First-principles data

Crystal  Space group  Method  Mean atomic volume [A^3/atom]  experimental value
MoTa2W3  P-3m1  PET-OMat-S (machine-learned potential)  16.7  -
Li2HgGeS2Te2  C2  MACE-MPA-0 (machine-learned potential)  26.6  -
Y2O3  P6_3/mmc  DFT (r2SCAN)  15.2  Y2O3 (Ia-3): volume 15.07 Å³/atom (298 K, diffraction)
Cs2NaLiZn2Se4  C222  r2SCAN+SOC  27.3  -